PrFeSi2 (Cmcm): calculated and measured properties

Volume: calculated: GGA-PBEsol 16.38 Å³/atom; r²SCAN 18.06 Å³/atom; PET-OMat-S (machine-learned potential) 17.6 Å³/atom; GGA-PBE 17.68 Å³/atom | lab: 17.55 Å³/atom (diffraction)